DFT results

[DFT (r2SCAN)] orthorhombic AuNi5Sn2 in Amm2: density of states within about 0.2 eV of the Fermi level = 0.576 states/eV per atom
[DFT-PBEsol] rhombohedral strontium nitride fluoride in R-3m: energy of formation = -1.93 eV/atom
[r2SCAN+SOC] Zr4RhCu in Cmmm, on the lattice of Ti4RhCu: density of states within about 0.2 eV of the Fermi level = 0.394 states/eV per atom
[SG4] Ir2Si in P-62m: lowest optical phonon at the zone centre (negative if imaginary) = -56.57 cm⁻¹
[HSE03] tetragonal Fe2S4Sr in I4/m, on the lattice of BaFe2S4: calculated band gap = 2.29 eV
[GW (G0W0 from PBE)] monoclinic ordered Zr0.5Ti0.5O2 in C2, -3% biaxial strain in the (001) plane: calculated smallest direct gap = 4.368 eV; vs experimental value: unstrained Zr0.5Ti0.5O2 (alloy, Pbcn): band gap = 3.65 eV (diffuse reflectance at room temperature)
[SevenNet-l3i5+D3(BJ) (machine-learned potential)] rhombohedral ordered Zn0.5Hg0.5SiO3 in R3: elastic constant C44 = 62.32 GPa, Poisson's ratio (Hill average) = 0.325, longitudinal speed of sound in a polycrystal = 6.967 km/s, transverse speed of sound in a polycrystal = 3.546 km/s, elastic Debye temperature = 565.3 K
[DFT-PBEsol] Ba4PBiO in I4mm, +2.25% shear strain between [100] and [001]: energy relative to the unstrained cell = 0.788 meV/atom, shear stress = 0.332 GPa
[hybrid DFT (HSE06)] orthorhombic HfNb5 in Cmmm, at 7.5 GPa (remark: without LO-TO splitting): top optical phonon = 229 cm-1
[DFT (r2SCAN)] tetragonal ordered Mg0.2Cd0.8Se in I-4m2, on the lattice of MgCd4S5: mean distance to the nearest neighbour = 2.518 Å, mean distance from the Se site to its 4 nearest neighbours = 2.528 Å
[EAM (force field)] trigonal Au2CuPt3 in P-3m1: elastic constant C44 = 33.72 GPa, Poisson's ratio (Hill average) = 0.408, longitudinal speed of sound in a polycrystal = 3.667 km/s, transverse speed of sound in a polycrystal = 1.445 km/s, elastic Debye temperature = 197.6 K
[HSEsol] monoclinic ordered Ba0.5Sr0.5Pb2As2 in P2/m (remark: doubtful: the gap is so narrow that the bands may be crossed or inverted): calculated band gap = 0.07 eV
[PET-OMat-S (machine-learned potential)] hexagonal Au5Si in P-62m (remark: without LO-TO splitting): top optical phonon = 123 cm-1
[DFT (r2SCAN)] hexagonal Ba2Ir in P63mc: energy of formation = -0.15 eV/atom
[hybrid DFT (HSE06)] cubic GaHf2Zn in Fm-3m (remark: doubtful: it includes the strain energy of another functional's geometry): energy of formation = -0.24 eV/atom
[DFT (r2SCAN)] rutile tin dioxide, +3% shear strain between [001] and [110]: energy relative to the unstrained cell = 3.417 meV/atom, shear stress = 3.002 GPa